DFT results

formula  symmetry  system  theory  remark  result  lab value
Sn2Mn2MgO5  Cm  -  r2SCAN meta-GGA  not the ground state  net spin moment 1.0 Bohr magnetons per atom  -
Hg3Cd2S3Se2  Imm2  -  r2SCAN meta-GGA  -  average volume per atom 27 Å³ per atom  -
Pt5Cr3  P4/mmm  at the lattice parameters of V3Pt5  r2SCAN meta-GGA  -  elastic tensor component C13 159.9 GPa; elastic tensor component C33 323.8 GPa; elastic tensor component C44 90.48 GPa; largest local magnetic moment (spin contribution) 2.955 Bohr magnetons; νH 0.315; longitudinal wave velocity of the polycrystalline aggregate 4.657 km/s  -
Ge2SeTe  -  sheet  r2SCAN meta-GGA  -  conduction band minimum below the vacuum level 3.7 eV  -
Sr2PbH8  C2/m  -  MACE-MPA-0 (machine-learned potential)  without LO-TO splitting  highest phonon wavenumber at q = 0 (without LO–TO splitting) 1517 1/cm  -
MoZrSi2C4  P3m1  -  HSE06 hybrid DFT  -  calculated band gap 0.0 eV  -
CdCuLuAs2  P3m1  -  PET-MAD-S 1.6 (machine-learned potential)  without LO-TO splitting  highest phonon wavenumber at q = 0 (without LO–TO splitting) 214 1/cm  -
MoNi2S2Se4  P3m1  -  r2SCAN meta-GGA  -  DOS within ~0.2 eV of EF 0.440 states/eV per atom  -
yttrium arsenate  I41/amd  -  r2SCAN meta-GGA  -  average volume per atom 11 Å³ per atom  volume = 12.40 Å³/atom (diffraction)
Au7Ag2  P-31m  -  HSE06 hybrid DFT  -  calculated band gap 0.0 eV  -
Ti3TeSe  Cmcm  at the lattice parameters of V3TeSe  DFT-LDA  -  calculated band gap 0.0 eV  -
Ba2KO6Br  R-3  at the lattice parameters of KBa2O6I  GGA-PBEsol  doubtful: two programs disagree under PBEsol  hole effective mass mh* harmonically averaged over directions 2.876 m₀  -
MgMnGe  I4mm  -  PBEsol+DMFT  -  largest paramagnetic-state d-shell local moment at long times 2.781 Bohr magnetons; highest instantaneous on-site magnetic moment of the d electrons 3.095 Bohr magnetons  -
Cd5Mg2S5Se2  Cm  -  PET-OMat-S (machine-learned potential)  -  Hill-averaged shear modulus GH 17.25 GPa; Hill-averaged Young's modulus 46.45 GPa; νH 0.346; longitudinal wave velocity of the polycrystalline aggregate 4.181 km/s; polycrystalline shear wave velocity 2.027 km/s; ΘD (elastic) 228.2 K  -
AgCo7Ta4  R-3m  uniaxial [1-100] strain of -2%  EAM (force field)  -  strain energy Es 3.010 meV atom⁻¹; applied uniaxial stress (σ > 0 for tension) -3.525 GPa  -
RTP (TiRbPO5)  -  under 10 GPa  GGA-PBEsol  -  average volume per atom 13 Å³ per atom  TiRbPO5 (Pna21) at ambient pressure: volume = 14.00 Å³/atom (diffraction)